First-principles data

We ran HSE06@PBE on Rb4SiO4 in P-1 (-3% uniaxial strain along [100]) and found that its calculated lowest direct bandgap is 4.480 eV.

We ran rev-vdW-DF2 on SrBr2 in R-3m and found that its calculated lowest direct bandgap is 4.112 eV.

When tetragonal ordered Mo0.5W0.5O3 in P4mm (-3% (001) biaxial strain, out-of-plane dimension fixed) is calculated with DFT (PBEsol) (remark: doubtful: the gap is so narrow that the bands may be crossed or inverted), the calculated lowest direct bandgap is 0.123 eV.

We ran vdW-DF-cx on triclinic C6H22Br4N2Sn in P-1 and found that its calculated lowest direct bandgap is 4.076 eV.

When CuCN in R3m is calculated with r2SCAN+D3(BJ), the calculated lowest direct bandgap is 2.559 eV.

When monoclinic Cs5AuCl4 in C2/m is calculated with revTPSS, the calculated lowest direct bandgap is 3.715 eV.

When Sr2PbB3P3O15 in C2 (+3% uniaxial strain along [100]) is calculated with DFT (r2SCAN), the calculated lowest direct bandgap is 5.666 eV.

We ran hybrid DFT (HSE06) on orthorhombic-I ZrO2 in Pbca and found that its calculated lowest direct bandgap is 5.534 eV. When ZrO2 (monoclinic, P21/c) is measured, the smallest direct gap is 5.3 eV (electron energy loss spectroscopy).

When triclinic C10HgMn2O10 in P-1 (+4.5% biaxial strain parallel to (010)) is calculated with RS-DDH, the calculated lowest direct bandgap is 5.006 eV.

When monoclinic PbCd2ZnSe4 in Cm is calculated with PBEsol+D3(BJ) (remark: doubtful: the gap is so narrow that the bands may be crossed or inverted), the calculated lowest direct bandgap is 0.940 eV.

We ran rVV10 on C14H24Pb2 in C2/m and found that its calculated lowest direct bandgap is 3.868 eV.

We ran DFT (PBEsol) on coesite (SiO2) (+1% biaxial strain parallel to (100)) and found that its calculated lowest direct bandgap is 5.614 eV. In the lab, unstrained SiO2 (P42/mnm) shows an optical gap of 8.75 eV (single crystal, 290 K, optical absorption threshold).